Simulation summary

According to LAK, ordered Sn0.2Si0.8C in R3m, rhombohedral (+3% biaxial strain in the (0001) plane) has a volume of 12.2 Å³ per atom.

According to rev-vdW-DF2, CaCuP in P63/mmc has a volume of 18.5 Å³ per atom.

According to r2SCAN, Zr3C2 in P63/mmc, hexagonal has a volume of 15.9 Å³ per atom.

According to PBE, Mn3PdNi4 in Cmmm has a volume of 12.5 Å³ per atom.

According to PBE+D3(BJ), MgZnO2 in Pmma has a volume of 11.3 Å³ per atom.

At the SevenNet-0 (machine-learned potential) level, La6CdInC2 in P4/mmm, tetragonal shows a volume of 28.8 Å³ per atom.

According to PBE+U, Mn3FeCr8O16 in Cm, monoclinic has a volume of 11.3 Å³ per atom.

According to Stillinger-Weber (force field), ordered Cd0.625Hg0.375Te in Pm, monoclinic (+1.5% biaxial strain in the (010) plane) has a volume of 34.4 Å³ per atom.

According to PET-MAD-S 1.6 (machine-learned potential), SnWO5 in I4mm, tetragonal has a volume of 18.4 Å³ per atom.

At the PET-MAD-S 1.6 (machine-learned potential) level, Ga4AlAsSb4 in Cm, monoclinic shows a volume of 27.7 Å³ per atom.

According to PET-MAD-S 1.6 (machine-learned potential), La3Ir8Ag in R3m has a volume of 18.7 Å³ per atom.

At the MACE-MPA-0 (machine-learned potential) level, SbAlP2 in R3m, rhombohedral shows a volume of 26.1 Å³ per atom.

At the PET-OMat-S (machine-learned potential) level, BiRuFe2O6 in R3, rhombohedral (remark: not the ground state) shows a volume of 12.0 Å³ per atom.

At the PET-MAD-S 1.6 (machine-learned potential) level, MgRh6P4 in P-6m2 shows a volume of 13.7 Å³ per atom. In experiments on it, the volume is 13.69 Å³/atom (diffraction).

According to PBEsol, orthorhombic palladium monogermanide has a volume of 15.8 Å³ per atom. Experimentally, it has a volume of 15.75 Å³/atom (diffraction).

At the PBE level, CsAu2Cl3 in Cmcm, orthorhombic shows a volume of 33.0 Å³ per atom.